Computed values

As measured, unstrained Ba2ScTaO6 (Fm-3m) has a band gap of 4.66 eV (powder, diffuse reflectance). With PBE0, we obtain for Ba2ScTaO6 [P4/mmm, #123] (-1% uniaxial deformation along [001]) a calculated bandgap of 3.10 eV.

With SOGGA, we obtain for PbSnHgSe3 [P2_1/m, #11] an average volume per atom of 27.3 Å^3/atom.

Calculations on Fe5Al3 [Cmmm, #65] with DFT-PBEsol yield a longest Fe–neighbour distance in the first coordination sphere of 2.929 Å.

Calculations on WMo2O8 [P-3m1, #164] with hybrid DFT (HSE06) yield a near-Fermi-level density of states (DOS, window half-width ≈ 0.4 eV) of 0.204 states/eV per atom.